{"formula": "ordered NiS0.5Te0.5", "sg": "R3m, no. 160", "case": "(0001)-plane biaxial strain: -3.6%, cell clamped out of plane", "xc": "PBE+D3(BJ)", "density of states within about 0.2 eV of the Fermi level [states/eV per atom]": 0.531, "mean Fermi velocity [10⁵ m/s]": 5.924, "energy relative to the unstrained cell [meV/atom]": 33.15, "mean in-plane stress, positive in tension [GPa]": -9.146}
{"formula": "Ga2Al3NP4", "sg": "Cm, no. 8", "case": "biaxially strained by -0.5% in the (100) plane", "xc": "PET-OMAD-S (machine-learned potential)", "volume [Å³/atom]": 17.8}
{"formula": "Ba3Al3SiGe2", "sg": "R32, no. 155", "xc": "DFT-PBE", "lattice constant a [Å]": 7.568, "lattice constant c [Å]": 15.54, "density [g/cm³]": 4.307, "mean distance to the nearest neighbour [Å]": 2.873, "shortest distance from Si to its first shell of neighbours [Å]": 2.491, "longest distance from Si to its first shell of neighbours [Å]": 2.491}
{"formula": "CoCrCl6", "case": "two-dimensional (2D) nanosheet, ε = +4% along the shortest lattice translation, zero transverse strain", "xc": "DFT-PBEsol", "largest spin moment on one atom [μB]": 2.641, "energy relative to the unstrained cell [meV/atom]": 6.564, "uniaxial stress, positive in tension [N/m]": 1.542}
{"formula": "CuCoOS", "sg": "Cm", "xc": "PET-OMat-S (machine-learned potential)", "elastic Debye temperature [K]": 320.7}
{"formula": "calcite-type AlBO3", "sg": "R-3c", "xc": "PET-MAD-S 1.6 (machine-learned potential)", "volume [Å³/atom]": 7.9, "measured": "volume 7.91 Å³/atom (diffraction)"}
{"formula": "RuRhNiAl", "sg": "F-43m, no. 216", "xc": "DFT-PBEsol", "density [g/cm³]": 9.534, "mean distance to the nearest neighbour [Å]": 2.540, "lattice constant a [Å]": 5.865, "mean distance from the Rh site to its 8 nearest neighbours [Å]": 2.540}
{"formula": "GeO2", "sg": "P63/mmc, no. 194", "xc": "DFT-HSE06", "calculated smallest direct gap [eV]": 4.490, "measured": "GeO2 (rutile, P42/mnm): band gap 4.68 eV"}
{"formula": "SnBi", "sg": "I-4m2, no. 119", "xc": "DFT-PBEsol", "remark": "doubtful: it includes the strain energy of another functional's geometry", "energy relative to the Cmce structure [meV/atom]": 12.98}
{"formula": "zincblende InAs", "xc": "DFT-PBE", "remark": "without LO-TO splitting", "top optical phonon [cm-1]": 201, "measured": "highest zone-centre phonon 216.3 cm⁻¹ (Raman line scan)"}
{"formula": "TiVW2N2", "sg": "C222, no. 21", "xc": "DFT-PBE", "energy of formation [eV/atom]": -0.63}
{"formula": "MoVS4", "sg": "P-6m2, no. 187", "xc": "DFT (LDA)", "remark": "doubtful: it includes the strain energy of another functional's geometry", "energy of formation [eV/atom]": -1.07}
{"formula": "Li2Cu2TeO6", "sg": "C2/m, no. 12", "xc": "SevenNet-0 (machine-learned potential)", "volume [Å³/atom]": 11.4}
{"formula": "ordered WZrS2.5Se1.5", "sg": "P3m1, no. 156", "case": "lattice fixed to that of W2Mo2S5Se3", "xc": "rev-vdW-DF2", "calculated band gap [eV]": 0.00}
{"formula": "ordered Pb3Cd0.5Zn0.5Se4", "sg": "P2/m, no. 10", "case": "biaxially strained by +1.5% in the (001) plane", "xc": "PET-OMAD-S (machine-learned potential)", "energy relative to the unstrained cell [meV/atom]": 2.187, "mean in-plane stress, positive in tension [GPa]": 0.893}
{"formula": "Zr4PtZn", "sg": "C2/m, no. 12", "xc": "PET-OMat-S (machine-learned potential)", "volume [Å³/atom]": 20.3}
{"formula": "ordered Zn0.5Cd0.5SnO3", "sg": "R3, no. 146", "case": "+1.2% strain applied along the [0001] axis", "xc": "LAK", "calculated smallest direct gap [eV]": 2.008}
{"formula": "anatase TiO2", "sg": "I41/amd", "case": "+1.6% biaxial strain in the (100) plane", "xc": "GFN1-xTB (tight binding)", "volume [Å³/atom]": 10.3, "measured": "unstrained TiO2 (I41/amd): volume 11.35 Å³/atom (298 K, diffraction)"}
{"formula": "TeI2", "sg": "P42/mnm, no. 136", "xc": "MACE-MPA-0 (machine-learned potential)", "remark": "doubtful: it includes the strain energy of another functional's geometry", "energy of formation [eV/atom]": -0.22}
{"formula": "ZrPtSi", "sg": "P4222, no. 93", "xc": "DFT-PBEsol", "density of states within about 0.4 eV of the Fermi level [states/eV per atom]": 0.690}
{"formula": "MnNiP", "sg": "P-62m", "case": "+0.8% biaxial strain in the (11-20) plane", "xc": "DFT-PBE", "net moment [μB/atom]": 0.79}
{"formula": "GaCN2", "sg": "P63/mmc, no. 194", "xc": "PET-OMAD-S (machine-learned potential)", "shear modulus (Hill average) [GPa]": 58.39, "Young's modulus (Hill average) [GPa]": 138.3, "elastic constant C11 [GPa]": 109.5, "elastic constant C12 [GPa]": 18.75, "elastic constant C13 [GPa]": 34.48, "elastic constant C33 [GPa]": 365.7}
{"formula": "ordered Ta2.5Nb2.5N6", "sg": "P321, no. 150", "xc": "DFT-HSE06", "calculated band gap [eV]": 0.00}
{"formula": "Ni4AuCuSn2", "sg": "R-3m, no. 166", "xc": "DFT-PBE", "density [g/cm³]": 10.70, "mean distance to the nearest neighbour [Å]": 2.576, "lattice constant a [Å]": 4.303, "lattice constant c [Å]": 21.27, "mean distance from the Au site to its 14 nearest neighbours [Å]": 2.851}
{"formula": "PbSi3C4", "sg": "P3m1, no. 156", "case": "+1.5% strain applied along the [11-20] axis", "xc": "AM05", "volume [Å³/atom]": 12.4}
{"formula": "Hf4ZrC5", "sg": "R-3m", "case": "-1% biaxial strain in the (0001) plane", "xc": "DFT-PBE", "lattice constant a [Å]": 3.262, "lattice constant c [Å]": 40.57, "density [g/cm³]": 11.53, "mean distance to the nearest neighbour [Å]": 2.316, "shortest distance from C to its first shell of neighbours [Å]": 2.312, "longest distance from C to its first shell of neighbours [Å]": 2.335}
{"formula": "K2CuBiBr6", "sg": "Fm-3m, no. 225", "xc": "DFT-PBE", "calculated smallest direct gap [eV]": 1.482}
{"formula": "Ba", "sg": "P63/mmc, no. 194", "xc": "DFT-PBEsol", "remark": "doubtful", "mean Fermi velocity [10⁵ m/s]": 2.008}
{"formula": "Ag6ZnIn", "sg": "P4/mmm, no. 123", "xc": "PET-MAD-S 1.6 (machine-learned potential)", "shear modulus (Hill average) [GPa]": 22.23, "Young's modulus (Hill average) [GPa]": 60.99, "elastic constant C11 [GPa]": 92.86, "elastic constant C12 [GPa]": 70.43, "elastic constant C13 [GPa]": 72.94, "elastic constant C33 [GPa]": 94.21}
{"formula": "ordered W0.25Mo0.75Te2", "sg": "Pm, no. 6", "xc": "PBE+D3(BJ)", "energy of formation [eV/atom]": -0.22}
{"formula": "IrCo2", "sg": "P-3m1", "case": "-1.2% uniaxial strain along [0001]", "xc": "DFT-PBEsol", "remark": "not the ground state", "volume [Å³/atom]": 11.8}
{"formula": "FeSi-type RuSi", "sg": "P213", "xc": "DFT-r2SCAN", "lowest optical phonon at the zone centre (negative if imaginary) [cm⁻¹]": 166.0}